Calculated properties

formula	space group	system	method	remark	result	experimental value
Mo3Pt5	Cmmm	-	r2SCAN+D3(BJ)	-	volume 15.0 Å³/atom	-
stannite BeCu2SnSe4	I-42m	-	PBEsol	-	volume 21.1 Å³/atom	-
TiW2TaC4	P2/m, monoclinic	-	r2SCAN	-	volume 10.5 Å³/atom	-
LiO2Br	Cmcm, orthorhombic	-	HSE06+D3(BJ)	-	volume 14.3 Å³/atom	-
RuPt2NiAl4	Cmmm, orthorhombic	-	r2SCAN	-	distance from Ru to its farthest first-shell neighbor 3.070 Å	-
PuPt3	P4/mmm, tetragonal	-	LDA	not the ground state	net spin moment 0.00 Bohr magnetons per atom	-
C8H5ClN4	P-1, triclinic	at 4.5 GPa	PBEsol+D3(BJ)	-	computed minimum direct band gap 2.336 eV	-
SiS2 (silicon disulfide)	P42/nmc, tetragonal	-	r2SCAN+D3(BJ)	-	volume 20.8 Å³/atom	SiS2 (I-42d): volume = 21.34 Å³/atom (diffraction)
Li3VSSe3	R3m, rhombohedral	-	SevenNet-0 (machine-learned potential)	-	elastic stiffness constant C44 8.22 GPa; Poisson's ratio νH in the Hill approximation 0.309; aggregate compressional wave velocity VP 2.850 km s⁻¹; S-wave velocity of the polycrystalline material 1.499 km s⁻¹; Debye temperature from elastic wave velocities 163.3 K	-
Cu3VS3Te	R3m, rhombohedral	-	SevenNet-l3i5 (machine-learned potential)	-	volume 21.3 Å³/atom	-
Mn2IrZn2PtAl2	P-4m2	-	HSEsol	-	computed VBM–CBM gap 0.00 eV	-
PbB2HfO6	R-3, rhombohedral	-	LAK	-	average electron effective mass 0.71 m_0	-